Task: estimate the DFT-LDA result for the (100) facet of barium metatantalate (space group Pbam, orthorhombic) (12.2 Å slab) (remark: doubtful: it includes the strain energy of another functional's geometry).
Answer: surface formation energy 0.99 J/m2

Task: estimate the DFT-LDA result for Ni2SeTe (space group P4mm).
Answer: lowest optical-branch frequency at the BZ center (negative for an imaginary mode) 112.3 cm^-1

Task: estimate the GGA-PBE result for a thin film exposing the (100) face of CoPt2Ni3 (film thickness ~13 Å, plane indexed on the ordered lattice, Al replacing the outermost Pt atoms).
Answer: calculated band gap 0.00 eV

Task: estimate the GGA-PBEsol result for the (110) facet of θ-alumina (space group C2/m, monoclinic) (11.4 Å slab) (remark: doubtful: it includes the strain energy of another functional's geometry).
Answer: surface formation energy 2.36 J/m2
In experiments on Al2O3 (phase not stated), the mean surface energy is 0.905 J/m² (polycrystal).

Q: What does DFT-LDA give for BaSrSnTiO6 (space group Pmmm, orthorhombic)?
A: The harmonic mean of the directional hole effective masses is 1.212 m0.

Q: What does PBE+D3(BJ) give for an isolated sheet of platinum disulfide (space group P-3m1, trigonal) (3-layer stack)?
A: The me* is 0.36 m0.

Task: estimate the PBE+D4 result for the (11-20) facet of ordered Ga0.25Al0.75N (space group P3m1, trigonal) (6.3 Å slab) (remark: doubtful: it includes the strain energy of another functional's geometry).
Answer: surface formation energy 2.54 J/m2

Task: estimate the GGA-PBE result for yttrium tantalate (space group P21, monoclinic).
Answer: me* 1.59 m0

Task: estimate the GGA-PBE result for rhombohedral scandium fluoride (space group R-3c, rhombohedral).
Answer: average distance from Sc to its 6 nearest neighbors 2.029 Å

Q: What does GGA-PBE give for Cs5KZnSe4 (space group Cc, monoclinic)?
A: The ΔHf is -1.05 eV/atom.

Q: What does LAK give for Sb substituting for Se (site 2 of 2) in SnSSe (space group C2) (1 in 8)?
A: The calculated largest energy gap near the Fermi level is 0.215 eV and the calculated HOMO-LUMO gap is 0.000 eV.
In experiments on SnSSe (alloy, P-3m1), the band gap is 1.59 eV (nanostructure, diffuse reflectance).

Task: estimate the GGA-PBE result for the Al_Si defect (site 4 of 4) in IrPt2PdSi4 (space group Pm, monoclinic) (25% Al doping).
Answer: near-Fermi-level density of states (DOS, window half-width ≈ 0.4 eV) 0.243 states/eV per atom